| formula | symmetry | system | experimental value | functional | remark | result |
|---|---|---|---|---|---|---|
| MgSnN2 | P-6m2 | neutral N vacancy (next to 2 Mg and 3 Sn), 32-atom cell | - | GGA-PBE | doubtful | DOS near E_F (about ±0.4 eV) 0.095 states/eV per atom |
| La2SnS5 | Pbam | Bi-for-Sn substitution, 1 out of 4 | - | r²SCAN | doubtful | DOS near E_F (about ±0.4 eV) 0.154 states/eV per atom |
| Pd3Pt2NiGe3 | Pm | - | - | WC | - | DOS near E_F (about ±0.4 eV) 0.276 states/eV per atom |
| AgAlTe2 | Pm | Ni-for-Ag substitution (site 2 of 4), 1 out of 8 | - | GGA-PBEsol | - | DOS near E_F (about ±0.4 eV) 0.449 states/eV per atom |
| Ta2W2GeSi7 | Imm2 | neutral Si vacancy (site 4 of 7), 24 atoms/cell | - | DFT-LDA | - | DOS near E_F (about ±0.4 eV) 0.382 states/eV per atom |
| Pb3Si2C3 | - | As-for-Pb substitution (next to 1 C) in a sheet, 8.33% As doping | - | optB88-vdW | - | DOS near E_F (about ±0.4 eV) 0.213 states/eV per atom |
| HfPtSe2Te2 | - | atomically thin sheet | - | r2SCAN+D3(BJ)-ATM | doubtful | DOS near E_F (about ±0.4 eV) 0.205 states/eV per atom |
| ordered Sn0.25Si0.5Ge0.25 | P3m1 | - | - | r²SCAN | doubtful | DOS near E_F (about ±0.4 eV) 0.048 states/eV per atom |
| fcc Cu | - | substitutional Ru dopant, 1 out of 27 | - | GGA-PBEsol | - | DOS near E_F (about ±0.4 eV) 0.384 states/eV per atom |
| GeC3Si6 | Cm | neutral Si vacancy (site 6 of 6), 30 atoms/cell | - | PBE+D3 | - | DOS near E_F (about ±0.4 eV) 0.175 states/eV per atom |
| Al4PBi2Sb | P3m1 | - | - | r²SCAN | - | DOS near E_F (about ±0.4 eV) 0.038 states/eV per atom |
| YMn6Sn6 | P6/mmm | - | ordered moment 2.26 μB (single crystal, for Mn, 3 K, saturation magnetization per Mn) | GGA-PBEsol | - | DOS near E_F (about ±0.4 eV) 0.594 states/eV per atom; spin polarization around the Fermi energy -14.89 %; maximum local spin moment 2.266 μ_B |
| fcc Co | - | substitutional Ag dopant, 1 out of 27 | - | RPBE | - | DOS near E_F (about ±0.4 eV) 1.080 states/eV per atom; spin polarization around the Fermi energy -69.23 %; total magnetization of the cell 42.39 μ_B; maximum local spin moment 1.704 μ_B |
| TiSb2 | I4/mcm | Ge-for-Sb substitution, 1 out of 16 | - | SCAN | - | DOS near E_F (about ±0.4 eV) 0.387 states/eV per atom |
| GaAlNP | R3m | Si-for-Al substitution, 1 out of 7 | - | GGA-PBE | - | DOS near E_F (about ±0.4 eV) 0.178 states/eV per atom |
| AlB2-type YB2 | P6/mmm | - | - | GGA-PBE | - | DOS near E_F (about ±0.4 eV) 0.338 states/eV per atom; isotropically averaged Drude plasma energy 5.189 eV; in-plane Drude plasma frequency 5.388 eV; c-axis unscreened plasma energy 4.765 eV; direction-averaged ρλ 11.54 10⁻¹⁶ Ω m²; bulk resistivity × MFP, basal plane 10.48 10⁻¹⁶ Ω m² |
| Ge2SiC | P-4m2 | - | - | DFT-LDA | - | DOS near E_F (about ±0.4 eV) 0.061 states/eV per atom |
| W3VS8 | P-6m2 | Bi-for-W substitution (site 2 of 2), 11.1% Bi doping | - | r2SCAN+rVV10 | - | DOS near E_F (about ±0.4 eV) 0.194 states/eV per atom; spin polarization around the Fermi energy -22.93 %; total magnetization of the cell 2.791 μ_B; maximum local spin moment 0.982 μ_B |
| Li | Im-3m | - | - | GGA-PBEsol | - | DOS near E_F (about ±0.4 eV) 0.477 states/eV per atom |
| HfZrNb4C2N4 | C2/m | - | - | r²SCAN | - | DOS near E_F (about ±0.4 eV) 0.348 states/eV per atom; mixing energy relative to ZrNb2CN2 and HfNb2CN2 in the Immm structure -0.312 meV per atom |
| Ru4CuAg3 | R-3m | - | - | GGA-PBEsol | - | DOS near E_F (about ±0.4 eV) 1.215 states/eV per atom; mixing energy relative to RuCu and RuAg in the R-3m structure 20.05 meV per atom |
| HfNbC2 | P4/mmm | - | - | GGA-PBEsol | - | DOS near E_F (about ±0.4 eV) 0.278 states/eV per atom |
| SrAlSn | P6_3/mmc | - | - | LAK | - | DOS near E_F (about ±0.4 eV) 0.203 states/eV per atom |
| ZrOs2 | P6_3/mmc | - | - | GGA-PBEsol | - | DOS near E_F (about ±0.4 eV) 0.891 states/eV per atom |
| Ga2AlPSb2 | P3m1 | neutral Sb vacancy (next to 4 Ga), 24 atoms/cell | - | GGA-PBEsol | - | DOS near E_F (about ±0.4 eV) 0.159 states/eV per atom |
| PtPdSi2 | Pm | - | - | RPBE | - | DOS near E_F (about ±0.4 eV) 0.273 states/eV per atom |
| MoCrTe4 | P-6m2 | neutral Te vacancy (next to 3 Cr), 24 atoms/cell | - | r²SCAN | - | DOS near E_F (about ±0.4 eV) 0.238 states/eV per atom; spin polarization around the Fermi energy 20.20 %; total magnetization of the cell 10.04 μ_B; maximum local spin moment 3.117 μ_B |
| Cr3Ir | Pm-3n | Au-for-Ir substitution, 25% Au doping | - | GGA-PBE | doubtful | DOS near E_F (about ±0.4 eV) 1.365 states/eV per atom |
| TaWN2 | Pmm2 | - | - | r²SCAN | - | DOS near E_F (about ±0.4 eV) 0.378 states/eV per atom |
| ScZrCo4 | F-43m | neutral antisite Sc on the Co sublattice, 24 atoms/cell | - | GGA-PBEsol | - | DOS near E_F (about ±0.4 eV) 1.192 states/eV per atom |
| TiSeTe | P-3m1 | neutral Ti vacancy, biaxially strained by +1% in the (0001) plane (ordered-cell indices), supercell of 24 atoms | - | optB88-vdW | - | DOS near E_F (about ±0.4 eV) 0.566 states/eV per atom |
| Ta3B2 | P4/mbm | - | - | r²SCAN | - | DOS near E_F (about ±0.4 eV) 0.264 states/eV per atom |